Simulation summary

Sc4RuZn in P4/mmm; r²SCAN; formation energy: -0.36 eV/atom
K3Bi3SnS8 in R-3m; r2SCAN+rVV10; formation energy: -0.85 eV/atom
SrAu2 in I41/amd; r²SCAN; formation energy: -0.76 eV/atom
Cs4IrO4 in I4/m; r2SCAN+rVV10; formation energy: -1.39 eV/atom
Cs2RbNp2O7 in P-1; r2SCAN+U; formation energy: -2.74 eV/atom
Hf3MnB7 in Cmcm; r²SCAN; formation energy: -0.88 eV/atom
MgAg4Al3 in C2/m; r²SCAN; formation energy: -0.06 eV/atom
La4BiSeS2 in P2/m; r2SCAN+rVV10; formation energy: -2.08 eV/atom
Mo2B3 in Cmcm; r²SCAN; formation energy: -0.39 eV/atom
Ba2ZnNpO6 in Fm-3m; r²SCAN; formation energy: -2.94 eV/atom
MgGaSn2 in P4/mmm; r²SCAN; formation energy: 0.08 eV/atom
Eu4Mg3H14 in P-62m; r²SCAN; formation energy: -0.51 eV/atom
Ni2CoSe2 in Ibam; r²SCAN; formation energy: -0.15 eV/atom
BaPbPdF6 in Aea2; r²SCAN; formation energy: -2.73 eV/atom
Ca4Fe3CrO10 in P21/c; r2SCAN+U; formation energy: -2.54 eV/atom
Tl5AgI6 in C2/m; r2SCAN+rVV10; formation energy: -0.61 eV/atom
SrLaAuSe3 in P21/m; r2SCAN+rVV10; formation energy: -1.72 eV/atom
Y3Al2 in I4/mcm; r²SCAN; formation energy: -0.40 eV/atom; vs experiment: Y3Al2 (P42/mnm): formation enthalpy = -234.4 kJ/mol (Calvet calorimetry)
LaHBrCl in R3m; r2SCAN+rVV10; formation energy: -2.00 eV/atom
LaPd2Sb in R-3m; r²SCAN; formation energy: -0.92 eV/atom
Sc5Ir6Ga in Immm; r²SCAN; formation energy: -1.02 eV/atom
RaZnH4 in Pnma; r²SCAN; formation energy: -0.41 eV/atom
SnVF4 in C2/c; r2SCAN+U; formation energy: -2.63 eV/atom
Ba3Mn3N5 in P-1; r²SCAN; formation energy: -0.71 eV/atom